{"formula": "PdNi3O4", "sg": "Fmmm, #69", "xc": "r2SCAN meta-GGA", "theoretical density [g/cm³]": 6.919, "average nearest-neighbor distance [angstrom]": 1.889, "lattice parameter a [angstrom]": 5.572, "lattice constant b [angstrom]": 5.892, "unit-cell parameter c [angstrom]": 10.13, "mean nearest-neighbour (NN) distance of palladium for a coordination number of 4 [angstrom]": 2.021}
{"formula": "Pb3Ti4Y4Ge", "sg": "I4mm, #107", "xc": "PET-OMat-S (machine-learned potential)", "cell volume per atom [A^3/atom]": 24.1}
{"formula": "ordered Cd0.2Zn0.8S0.2Se0.8", "sg": "I-4m2, #119", "xc": "r2SCAN meta-GGA", "total (electronic + ionic) dielectric constant": 9.6}
{"formula": "SnMgCuAgTe4", "sg": "I-4, #82", "case": "+2% strain along [001], no Poisson relaxation", "xc": "HSE06 hybrid DFT", "computed band gap [eV]": 0.84}
{"formula": "TiSc2Te4", "sg": "Cmmm, #65", "case": "at the lattice parameters of Sc2HfTe4", "xc": "r2SCAN meta-GGA", "remark": "without LO-TO splitting", "highest-frequency Γ mode without LO–TO splitting [cm⁻¹]": 229}
{"formula": "MoSi2-type Ti2Pd", "sg": "I4/mmm", "xc": "DFT (PBEsol)", "cell volume per atom [A^3/atom]": 15.5, "experimental value": "volume 16.00 Å³/atom (diffraction)"}
{"formula": "Mg4GaNbO8", "sg": "F-43m", "xc": "PET-MAD-S 1.6 (machine-learned potential)", "K0 [GPa]": 152}
{"formula": "Zn3Cd4S5Te2", "sg": "R3m, #160", "case": "(0001) in-plane biaxial strain of +0.5%", "xc": "HSE06 hybrid DFT", "computed band gap [eV]": 0.53}